First-principles data

Ba7Bi3O2 [I4/mmm], neutral B interstitial, 24-atom cell, from the pure elements / MS1 (remark: doubtful: it includes the strain energy of another functional's geometry) / formation energy: 1.95 eV
Al2GaLa2Ge(11-20) surface [P-6m2], 4.3 Å thick film / optB88-vdW / density of states within about 0.2 eV of the Fermi level: 0.907 states/eV per atom
BiVO4 [C2] / GGA-PBEsol / calculated widest gap near the Fermi level: 2.811 eV / calculated gap between filled and empty levels: 2.811 eV
Ni2SiO4 spinel, As on the Si site, substitution level 1/8 / RS-DDH / calculated widest gap near the Fermi level: 1.685 eV / calculated gap between filled and empty levels: 1.488 eV / net spin moment of the cell: 31 μB / largest spin moment on one atom: 1.722 μB
Ga3Rh2RuSc3 [P-62m], neutral antisite Ga on the Rh sublattice, 27-atom supercell, elemental reference states / GGA-PBEsol / formation energy: 0.41 eV
Ag2BaTe2(010) surface [Pnma], 6.9 Å thick film / HSE / calculated band gap: 1.55 eV
Al2ZnSe4 [P-42m], Ga on the Zn site, substitution level 1/8 / GW (G0W0 from r2SCAN) / calculated widest gap near the Fermi level: 2.171 eV / calculated gap between filled and empty levels: 0.685 eV [experiment: undoped Al2ZnSe4 (I-4): band gap 3.52 eV (13 K, optical energy gap)]
MoYO3(100) surface [Pnma], 11.8 Å thick film / r²SCAN (remark: not the ground state) / surface energy: 1.48 J/m²
Ti6N2O(10-10) surface [P-31m], 8.9 Å thick film / r²SCAN / mean distance to the nearest neighbour: 2.017 Å / distance between the film's outermost nuclei: 7.378 Å / shortest distance between two atoms: 1.914 Å
ordered Cd0.2Zn0.8S0.6Te0.4(010) surface [Imm2], 8.1 Å thick film / optPBE-vdW (remark: doubtful: it includes the strain energy of another functional's geometry) / surface energy: 0.40 J/m²
Nb2Pt9Al [P4/mmm], Au substituting for Pt (site 3 of 4), 1 in 18 / HSE / density of states within about 0.4 eV of the Fermi level: 0.565 states/eV per atom
ordered Hf0.6Zr0.4S0.2Se1.8 [Cm] / r2SCAN+D3(BJ) / hole mass (harmonic mean over directions): 0.574 m_e
Sn3TaS4Se4 [P2/m], neutral S vacancy (next to 3 Sn), 24 atoms per supercell / r2SCAN+D3(BJ) / mean outward shift of the defect site's first shell of neighbours: 0.014 Å / largest shift of a host atom: 0.377 Å
AlIn2N2As(100) surface [Imm2], 9.2 Å thick film / GGA-PBEsol / calculated smallest direct gap: 0.745 eV
rock-salt ScSe, Ti on the Sc site, substitution level 1/16 / GGA-PBEsol / substitution energy: 1.53 eV
NbW2TiO8(100) surface [Cmmm], 10.1 Å thick film / MS1 / density of states within about 0.2 eV of the Fermi level: 0.300 states/eV per atom